ZrIrAgAl (F-43m) by RPA@r2SCAN (remark: doubtful: it includes the strain energy of another functional's geometry) => formation energy from the elements -0.53 eV atom⁻¹
TiNb2N3 (Cm, no. 8) by r²SCAN => formation energy from the elements -1.41 eV atom⁻¹
KRbLaSbSe4 (P2/m, no. 10) by r2SCAN+SOC => formation energy from the elements -1.42 eV atom⁻¹
Y2PdCd (P4/mmm, no. 123) by r²SCAN => formation energy from the elements -0.66 eV atom⁻¹
Na2HgSiS3Se (Cm, no. 8) by r²SCAN => formation energy from the elements -0.89 eV atom⁻¹
Y3LuNi4Sb4 (P-43m, no. 215) by r2SCAN+rVV10 => formation energy from the elements -1.00 eV atom⁻¹
MgCd2ZnTe4 (I-4, no. 82) by r²SCAN => formation energy from the elements -0.68 eV atom⁻¹
Cs2ZnCl2Br2 (I4/mmm) by PET-OMAD-S (machine-learned potential) => formation energy from the elements -1.60 eV atom⁻¹
BaCuGa3 (I4mm) by HSE (remark: doubtful: it includes the strain energy of another functional's geometry) => formation energy from the elements -0.37 eV atom⁻¹
Cr10MnCu (C2/m) by r2SCAN+rVV10 (remark: doubtful) => formation energy from the elements 0.22 eV atom⁻¹
AlB2-type MgB2 (P6/mmm) by GGA-PBEsol => formation energy from the elements -0.14 eV atom⁻¹ [measured: formation enthalpy = -51.5 kJ/mol (calorimetry)]
Na2TlGaSe6 (Cm, no. 8) by LDA => formation energy from the elements -0.40 eV atom⁻¹
ScNiAl2 (Cmcm, no. 63) by HSE (remark: doubtful: it includes the strain energy of another functional's geometry) => formation energy from the elements -0.73 eV atom⁻¹
AlBiO4 (Cmcm) by LAK (remark: doubtful: it includes the strain energy of another functional's geometry) => formation energy from the elements -1.70 eV atom⁻¹
InGa3Al2As6 (Pmm2) by LDA => formation energy from the elements -0.34 eV atom⁻¹
BaMgBiH (P4/nmm, no. 129) by GGA-PBEsol => formation energy from the elements -0.67 eV atom⁻¹
Ta2Ir (I4/mmm) by r2SCAN+D3(BJ)+SOC => formation energy from the elements -0.38 eV atom⁻¹
Y5C (R-3m, no. 166) by r2SCAN+SOC (remark: doubtful: it includes the strain energy of another functional's geometry) => formation energy from the elements -0.20 eV atom⁻¹
GeO2 (I41/amd, no. 141) by GGA-PBEsol => formation energy from the elements -1.67 eV atom⁻¹ [measured: GeO2 (phase not stated): formation enthalpy = -580 kJ/mol, or -2.004 eV/atom (298 K)]
Pb4SSeTe2 (P3m1, no. 156) by GGA-PBEsol => formation energy from the elements -0.29 eV atom⁻¹
ZrZnGe2 (P4/nmm) by HSE => formation energy from the elements -0.49 eV atom⁻¹
Mg2ZnCdSe4 (I-4, no. 82) by MACE-MPA-0 (machine-learned potential) => formation energy from the elements -0.96 eV atom⁻¹
Pt6CdAg3 (Pm, no. 6) by PET-MAD-S 1.6 (machine-learned potential) => formation energy from the elements -0.09 eV atom⁻¹
Au4Mg3In5 (P-43m, no. 215) by HSE => formation energy from the elements -0.38 eV atom⁻¹
RhPt2Ga2 (P-3m1) by r2SCAN+SOC => formation energy from the elements -0.57 eV atom⁻¹
ScTiN (P-6m2, no. 187) by HSE => formation energy from the elements -1.22 eV atom⁻¹
Zn3SnSeTe3 (P4/mmm, no. 123) by OFR2 => formation energy from the elements -0.23 eV atom⁻¹
Ti2NbZn (I4/mmm, no. 139) by PET-OMat-S (machine-learned potential) => formation energy from the elements -0.09 eV atom⁻¹
BiInSe3 (P21/m, no. 11) by HSE => formation energy from the elements -0.49 eV atom⁻¹
Sr2CaAu (P4mm, no. 99) by r²SCAN => formation energy from the elements -0.40 eV atom⁻¹
Mg2Be4S3Se3 (P3m1, no. 156) by r²SCAN => formation energy from the elements -1.17 eV atom⁻¹
Al2B4As3PSb2 (Cm) by HSE => formation energy from the elements -0.01 eV atom⁻¹